Formula & Space group & measured & Functional & Remark & Result \\
\hline
ZrVSi & P4/nmm & - & PBE & - & bulk modulus K 156 GPa \\
GeNb3Se6 & P6_3/mcm & - & r²SCAN & - & net spin moment 0.00 Bohr magnetons per atom \\
Na2MnTe2 & Ibam & - & HSE06 & - & average volume per atom 30.1 Å³ per atom \\
KMgCuC4 & P4_222 & - & r²SCAN & - & net spin moment 0.00 Bohr magnetons per atom \\
YMgSi & Pnma & - & r²SCAN & - & bulk modulus K 74 GPa \\
orthorhombic BaSi2 & Pnma & volume = 29.03 Å³/atom (diffraction) & r2SCAN+rVV10 & - & average volume per atom 28.9 Å³ per atom \\
CsCoFeO4 & I-4 & - & r²SCAN & - & net spin moment 0.00 Bohr magnetons per atom \\
DyMgPd2 & Fm-3m & - & r²SCAN & 4f levels left out & theoretical band-gap energy 0.00 eV \\
AgGdS2 & I4_1md & - & r2SCAN+rVV10 & - & density 6.20 g/cc; ΔE vs. competing phases 19 meV per atom; E_coh 4.92 eV atom⁻¹ \\
RbBaGdH6 & Pmn2_1 & - & r²SCAN & - & net spin moment 0.00 Bohr magnetons per atom \\
CsDyS2 & P6_3/mmc & - & r2SCAN+rVV10 & - & heat of formation -2.18 eV atom⁻¹ \\
YBS3 & Pna2_1 & - & PBEsol & - & direction-averaged CLTE (PBEsol, full QHA, T = 300 K) 10.6 ×10⁻⁶ K⁻¹; fraction of the positive thermal expansion canceled by negative-Grüneisen modes at 300 K (PBEsol) 2 % \\